DFT results

| crystal | space group | case | experimental value | method | remark | result |
|---|---|---|---|---|---|---|
| EuCl9 | P1 | - | - | r2SCAN+rVV10 | the magnetic order is undecided | largest atomic magnetic moment 6.23 μ_B; magnetic polarization J 0.25 T; unsigned degree of spin polarisation at E$_F$ 80 %; energy gain of the FM state over the most stable alternative spin configuration 2 meV per magnetic atom |
| beta-PdBi$_2$ | - | - | superconducting temperature = 5.1 K (β, single crystal, electrical resistivity) | anisotropic Eliashberg theory in PBEsol | - | superconducting transition temperature from anisotropic Eliashberg theory 3.0 K |
| zinc-blende BP | F-43m | - | BP (F-43m): smallest direct gap = 4.25 eV (film, photo- and electroreflectance) | DFT-HSE06 | - | calculated lowest direct bandgap 4.34 eV |
| LiMgSn$_4$ | P4/mmm | - | - | r2SCAN, from the optical spectrum | - | free-carrier plasma energy 6.35 eV |
| Be$_2$BrF$_3$ | P2$_1$ | - | - | DFT-r2SCAN | - | calculated electronic band gap 6.02 eV |
| LiCa$_2$NpO$_6$ | P2$_1$/c | - | - | DFT-r2SCAN | - | magnetic moment 0.00 μB/atom |
| caesium metagermanate (Cs$_2$GeO$_3$) | Cmcm | - | - | DFT-r2SCAN | - | calculated lowest direct bandgap 3.70 eV |
| RbMoO$_3$F | P2 | - | - | DFT-r2SCAN | - | formation energy -2.43 eV/atom |
| YAsS | Pnma | - | - | r2SCAN+rVV10 | - | cell volume per atom 20.6 A^3/atom |
| TlFeSe2 | I-4m2 | - | - | DFT-r2SCAN | - | ρ 6.76 g/cc; ΔE vs. competing phases 56 meV atom⁻¹; cohesion energy 3.38 eV/atom |
| NaPb$_2$IO$_6$ | P2$_1$/c | - | - | r2SCAN+rVV10 | - | magnetic moment 0.00 μB/atom |
| BaCd2P2 | P-3m1 | - | - | r2SCAN+rVV10 | - | min. optical phonon freq. (Γ point) 70 cm⁻¹; maximum phonon frequency ω$_{max}$ at Γ (with NAC) 284 cm⁻¹ |
| Mo3Se2S4 | Amm2 | gap: HSE06, wavelength: 589, thickness: 500 | - | DFT-r2SCAN | - | calculated E$_P$ at the smallest direct gap 2.36 eV |
| CsAuS | Cmcm | - | - | DFT-HSE06 | - | calculated electronic band gap 2.72 eV |
| CdSiP2 | Pmc21 | - | CdSiP2 (chalcopyrite, I-42d): band gap = 2.2 eV (298 K) | r2SCAN+rVV10 | - | calculated electronic band gap 0.72 eV |
| Ba$_3$Lu$_4$(PO$_4$)$_6$ | P2$_1$ | - | - | DFT-r2SCAN | - | ε(0) 10.0 |